With r2SCAN, quasi-harmonic to first order, we obtain for Na3DyB2O6 in P2_12_12_1 a mean linear thermal expansion coefficient at 300 K from r2SCAN of 9.4 ×10⁻⁶ K⁻¹, a mode-averaged Grüneisen parameter at 300 K calculated with the r²SCAN functional of 0.75, a constant-volume thermal pressure coefficient at 300 K from the r2SCAN functional of 1.79 MPa/K, a linear thermal expansion coefficient along the a axis at 300 K (r2SCAN) of 25.9 ×10⁻⁶ K⁻¹, a r2SCAN b-axis CTE at 300 K of 27.1 ×10⁻⁶ K⁻¹ and a coefficient of linear thermal expansion parallel to c at 300 K from DFT with the r2SCAN functional of -24.7 ×10⁻⁶ K⁻¹.

With r2SCAN, quasi-harmonic to first order, we obtain for Sr-åkermanite (Sr2MgSi2O7) in P-421m a mean linear thermal expansion coefficient at 300 K from r2SCAN of 9.0 ×10⁻⁶ K⁻¹, an average linear thermal expansion coefficient from 300 to 1000 K calculated with r2SCAN of 10.4 ×10⁻⁶ K⁻¹, a mode-averaged Grüneisen parameter at 300 K calculated with the r²SCAN functional of 1.19 and a constant-volume thermal pressure coefficient at 300 K from the r2SCAN functional of 2.49 MPa/K.

With r2SCAN, quasi-harmonic to first order, we obtain for CaAgSb in P63mc a mean linear thermal expansion coefficient at 300 K from r2SCAN of 22.8 ×10⁻⁶ K⁻¹, a mode-averaged Grüneisen parameter at 300 K calculated with the r²SCAN functional of 2.19 and a constant-volume thermal pressure coefficient at 300 K from the r2SCAN functional of 3.50 MPa/K.

Calculations on NaKTe in P4/nmm with r2SCAN+rVV10, quasi-harmonic to first order yield a mean linear thermal expansion coefficient at 300 K from r2SCAN of 29.2 ×10⁻⁶ K⁻¹, a mode-averaged Grüneisen parameter at 300 K calculated with the r²SCAN functional of 1.40 and a constant-volume thermal pressure coefficient at 300 K from the r2SCAN functional of 1.64 MPa/K.

With r2SCAN, quasi-harmonic to first order, we obtain for Y3Cu3Sb4 in I-43d a mean linear thermal expansion coefficient at 300 K from r2SCAN of 14.1 ×10⁻⁶ K⁻¹, an average linear thermal expansion coefficient from 300 to 1000 K calculated with r2SCAN of 14.5 ×10⁻⁶ K⁻¹, a mode-averaged Grüneisen parameter at 300 K calculated with the r²SCAN functional of 1.89 and a constant-volume thermal pressure coefficient at 300 K from the r2SCAN functional of 3.42 MPa/K.

With r2SCAN, quasi-harmonic to first order, we obtain for L12 LaSn3 in Pm-3m a mean linear thermal expansion coefficient at 300 K from r2SCAN of 20.1 ×10⁻⁶ K⁻¹, a mode-averaged Grüneisen parameter at 300 K calculated with the r²SCAN functional of 2.35 and a constant-volume thermal pressure coefficient at 300 K from the r2SCAN functional of 3.52 MPa/K. Experiment gives it a linear thermal expansion coefficient of 18.8 10⁻⁶/K (293 K).

With r2SCAN, quasi-harmonic to first order, we obtain for NdLi5B16O28 in P1 a mean linear thermal expansion coefficient at 300 K from r2SCAN of 7.6 ×10⁻⁶ K⁻¹, an average linear thermal expansion coefficient from 300 to 1000 K calculated with r2SCAN of 9.7 ×10⁻⁶ K⁻¹, a mode-averaged Grüneisen parameter at 300 K calculated with the r²SCAN functional of 0.52 and a constant-volume thermal pressure coefficient at 300 K from the r2SCAN functional of 1.17 MPa/K.

With r2SCAN, quasi-harmonic to first order, we obtain for columbite-type zinc metavanadate a mean linear thermal expansion coefficient at 300 K from r2SCAN of 9.7 ×10⁻⁶ K⁻¹, an average linear thermal expansion coefficient from 300 to 1000 K calculated with r2SCAN of 10.9 ×10⁻⁶ K⁻¹, a mode-averaged Grüneisen parameter at 300 K calculated with the r²SCAN functional of 1.47 and a constant-volume thermal pressure coefficient at 300 K from the r2SCAN functional of 4.41 MPa/K.

Calculations on BeNa24Te7F12 in P-43m with r2SCAN, quasi-harmonic to first order yield a mean linear thermal expansion coefficient at 300 K from r2SCAN of 33.1 ×10⁻⁶ K⁻¹, a mode-averaged Grüneisen parameter at 300 K calculated with the r²SCAN functional of 1.63 and a constant-volume thermal pressure coefficient at 300 K from the r2SCAN functional of 3.29 MPa/K.

Calculations on Pt3Ni2Pr in P6/mmm with r2SCAN, quasi-harmonic to first order yield a mean linear thermal expansion coefficient at 300 K from r2SCAN of 8.9 ×10⁻⁶ K⁻¹, an average linear thermal expansion coefficient from 300 to 1000 K calculated with r2SCAN of 9.4 ×10⁻⁶ K⁻¹, a mode-averaged Grüneisen parameter at 300 K calculated with the r²SCAN functional of 2.03 and a constant-volume thermal pressure coefficient at 300 K from the r2SCAN functional of 4.93 MPa/K.

Calculations on Zr5Ge3B in P6_3/mcm with r2SCAN, quasi-harmonic to first order yield a mean linear thermal expansion coefficient at 300 K from r2SCAN of 7.7 ×10⁻⁶ K⁻¹, an average linear thermal expansion coefficient from 300 to 1000 K calculated with r2SCAN of 8.2 ×10⁻⁶ K⁻¹, a mode-averaged Grüneisen parameter at 300 K calculated with the r²SCAN functional of 1.46 and a constant-volume thermal pressure coefficient at 300 K from the r2SCAN functional of 3.09 MPa/K.

Calculations on Bi2MgNa4 in R3m with r2SCAN+rVV10, quasi-harmonic to first order yield a mean linear thermal expansion coefficient at 300 K from r2SCAN of 33.9 ×10⁻⁶ K⁻¹ and a mode-averaged Grüneisen parameter at 300 K calculated with the r²SCAN functional of 1.76.

With r2SCAN, quasi-harmonic to first order, we obtain for antiperovskite InNi3N a mean linear thermal expansion coefficient at 300 K from r2SCAN of 11.3 ×10⁻⁶ K⁻¹, an average linear thermal expansion coefficient from 300 to 1000 K calculated with r2SCAN of 12.5 ×10⁻⁶ K⁻¹ and a mode-averaged Grüneisen parameter at 300 K calculated with the r²SCAN functional of 2.06.

With r2SCAN, quasi-harmonic to first order, we obtain for BeNiCoSi in P4_2/mmc a mean linear thermal expansion coefficient at 300 K from r2SCAN of 9.5 ×10⁻⁶ K⁻¹, an average linear thermal expansion coefficient from 300 to 1000 K calculated with r2SCAN of 10.9 ×10⁻⁶ K⁻¹, a mode-averaged Grüneisen parameter at 300 K calculated with the r²SCAN functional of 1.71 and a constant-volume thermal pressure coefficient at 300 K from the r2SCAN functional of 6.10 MPa/K.

With r2SCAN, quasi-harmonic to first order, we obtain for AuPd2Mg3H3 in P-3m1 a mean linear thermal expansion coefficient at 300 K from r2SCAN of 22.3 ×10⁻⁶ K⁻¹ and a mode-averaged Grüneisen parameter at 300 K calculated with the r²SCAN functional of 2.21.

Calculations on BaK3SbTe in P-6m2 with r2SCAN+rVV10, quasi-harmonic to first order yield a mean linear thermal expansion coefficient at 300 K from r2SCAN of 32.5 ×10⁻⁶ K⁻¹, a mode-averaged Grüneisen parameter at 300 K calculated with the r²SCAN functional of 1.86 and a constant-volume thermal pressure coefficient at 300 K from the r2SCAN functional of 2.01 MPa/K.

Calculations on samarium niobate in P2_1/c with r2SCAN, quasi-harmonic to first order yield a mean linear thermal expansion coefficient at 300 K from r2SCAN of 8.3 ×10⁻⁶ K⁻¹, an average linear thermal expansion coefficient from 300 to 1000 K calculated with r2SCAN of 9.4 ×10⁻⁶ K⁻¹, a mode-averaged Grüneisen parameter at 300 K calculated with the r²SCAN functional of 1.39 and a constant-volume thermal pressure coefficient at 300 K from the r2SCAN functional of 3.43 MPa/K.

With r2SCAN, quasi-harmonic to first order, we obtain for LiScHf2N4 in I-4m2 a mean linear thermal expansion coefficient at 300 K from r2SCAN of 10.8 ×10⁻⁶ K⁻¹, an average linear thermal expansion coefficient from 300 to 1000 K calculated with r2SCAN of 12.0 ×10⁻⁶ K⁻¹ and a mode-averaged Grüneisen parameter at 300 K calculated with the r²SCAN functional of 2.38.

Calculations on CaPb3Te4 in Pm-3m with r2SCAN, quasi-harmonic to first order yield a mean linear thermal expansion coefficient at 300 K from r2SCAN of 21.0 ×10⁻⁶ K⁻¹ and a mode-averaged Grüneisen parameter at 300 K calculated with the r²SCAN functional of 2.20.

With r2SCAN, quasi-harmonic to first order, we obtain for Be2Mo6C7 in R-3m a mean linear thermal expansion coefficient at 300 K from r2SCAN of 4.4 ×10⁻⁶ K⁻¹, an average linear thermal expansion coefficient from 300 to 1000 K calculated with r2SCAN of 6.0 ×10⁻⁶ K⁻¹, a mode-averaged Grüneisen parameter at 300 K calculated with the r²SCAN functional of 1.52, a constant-volume thermal pressure coefficient at 300 K from the r2SCAN functional of 4.26 MPa/K, a linear thermal expansion coefficient along the a axis at 300 K (r2SCAN) of 4.6 ×10⁻⁶ K⁻¹ and a r2SCAN b-axis CTE at 300 K of 4.6 ×10⁻⁶ K⁻¹.

Calculations on NiNbB2 in Pnma with r2SCAN, quasi-harmonic to first order yield a mean linear thermal expansion coefficient at 300 K from r2SCAN of 6.5 ×10⁻⁶ K⁻¹, an average linear thermal expansion coefficient from 300 to 1000 K calculated with r2SCAN of 8.0 ×10⁻⁶ K⁻¹, a mode-averaged Grüneisen parameter at 300 K calculated with the r²SCAN functional of 1.71 and a constant-volume thermal pressure coefficient at 300 K from the r2SCAN functional of 5.41 MPa/K.

Calculations on Tc2ZrPa in Fm-3m with r2SCAN, quasi-harmonic to first order yield a mean linear thermal expansion coefficient at 300 K from r2SCAN of 6.1 ×10⁻⁶ K⁻¹, an average linear thermal expansion coefficient from 300 to 1000 K calculated with r2SCAN of 6.2 ×10⁻⁶ K⁻¹ and a mode-averaged Grüneisen parameter at 300 K calculated with the r²SCAN functional of 1.43.

Calculations on B20 cobalt monosilicide in P2_13 with r2SCAN, quasi-harmonic to first order yield a mean linear thermal expansion coefficient at 300 K from r2SCAN of 8.7 ×10⁻⁶ K⁻¹, an average linear thermal expansion coefficient from 300 to 1000 K calculated with r2SCAN of 9.8 ×10⁻⁶ K⁻¹, a mode-averaged Grüneisen parameter at 300 K calculated with the r²SCAN functional of 1.86 and a constant-volume thermal pressure coefficient at 300 K from the r2SCAN functional of 6.20 MPa/K. Experiment gives CoSi (P213) a linear thermal expansion coefficient of 10.4 10⁻⁶/K (300 K, dilatometry).

Calculations on Co2BaGe2O7 in Cmcm with r2SCAN, quasi-harmonic to first order yield a mean linear thermal expansion coefficient at 300 K from r2SCAN of -1.6 ×10⁻⁶ K⁻¹, a mode-averaged Grüneisen parameter at 300 K calculated with the r²SCAN functional of -0.19, a constant-volume thermal pressure coefficient at 300 K from the r2SCAN functional of -0.39 MPa/K, a linear thermal expansion coefficient along the a axis at 300 K (r2SCAN) of 6.5 ×10⁻⁶ K⁻¹, a r2SCAN b-axis CTE at 300 K of -30.2 ×10⁻⁶ K⁻¹ and a coefficient of linear thermal expansion parallel to c at 300 K from DFT with the r2SCAN functional of 18.9 ×10⁻⁶ K⁻¹.

With r2SCAN, quasi-harmonic to first order, we obtain for AgLi4F5 in C2/m a mean linear thermal expansion coefficient at 300 K from r2SCAN of 35.1 ×10⁻⁶ K⁻¹, a mode-averaged Grüneisen parameter at 300 K calculated with the r²SCAN functional of 1.37 and a constant-volume thermal pressure coefficient at 300 K from the r2SCAN functional of 4.81 MPa/K.

Calculations on YNiC in P42/mmc with r2SCAN, quasi-harmonic to first order yield a mean linear thermal expansion coefficient at 300 K from r2SCAN of 6.2 ×10⁻⁶ K⁻¹, an average linear thermal expansion coefficient from 300 to 1000 K calculated with r2SCAN of 7.3 ×10⁻⁶ K⁻¹, a mode-averaged Grüneisen parameter at 300 K calculated with the r²SCAN functional of 1.15 and a constant-volume thermal pressure coefficient at 300 K from the r2SCAN functional of 2.55 MPa/K.

Calculations on AuNa2P in Cmcm with r2SCAN, quasi-harmonic to first order yield a mean linear thermal expansion coefficient at 300 K from r2SCAN of 30.1 ×10⁻⁶ K⁻¹ and a mode-averaged Grüneisen parameter at 300 K calculated with the r²SCAN functional of 1.66.

With r2SCAN, quasi-harmonic to first order, we obtain for Mg4K4H3F9 in Pm-3n a mean linear thermal expansion coefficient at 300 K from r2SCAN of 19.1 ×10⁻⁶ K⁻¹, a mode-averaged Grüneisen parameter at 300 K calculated with the r²SCAN functional of 1.42 and a constant-volume thermal pressure coefficient at 300 K from the r2SCAN functional of 3.58 MPa/K.

Calculations on SnP3 in R-3m with r2SCAN, quasi-harmonic to first order yield a mean linear thermal expansion coefficient at 300 K from r2SCAN of 12.9 ×10⁻⁶ K⁻¹, an average linear thermal expansion coefficient from 300 to 1000 K calculated with r2SCAN of 13.5 ×10⁻⁶ K⁻¹, a mode-averaged Grüneisen parameter at 300 K calculated with the r²SCAN functional of 0.97 and a constant-volume thermal pressure coefficient at 300 K from the r2SCAN functional of 1.67 MPa/K.

Calculations on SnNb4B2S in P-6m2 with r2SCAN, quasi-harmonic to first order yield a mean linear thermal expansion coefficient at 300 K from r2SCAN of 6.8 ×10⁻⁶ K⁻¹, an average linear thermal expansion coefficient from 300 to 1000 K calculated with r2SCAN of 7.6 ×10⁻⁶ K⁻¹ and a mode-averaged Grüneisen parameter at 300 K calculated with the r²SCAN functional of 1.54.

Calculations on Heusler SnTiRu2 with r2SCAN, quasi-harmonic to first order yield a mean linear thermal expansion coefficient at 300 K from r2SCAN of 7.1 ×10⁻⁶ K⁻¹, an average linear thermal expansion coefficient from 300 to 1000 K calculated with r2SCAN of 7.5 ×10⁻⁶ K⁻¹ and a mode-averaged Grüneisen parameter at 300 K calculated with the r²SCAN functional of 1.88.

With r2SCAN, quasi-harmonic to first order, we obtain for In2Y in Imma a mean linear thermal expansion coefficient at 300 K from r2SCAN of 15.4 ×10⁻⁶ K⁻¹, an average linear thermal expansion coefficient from 300 to 1000 K calculated with r2SCAN of 15.8 ×10⁻⁶ K⁻¹, a mode-averaged Grüneisen parameter at 300 K calculated with the r²SCAN functional of 1.75 and a constant-volume thermal pressure coefficient at 300 K from the r2SCAN functional of 2.79 MPa/K.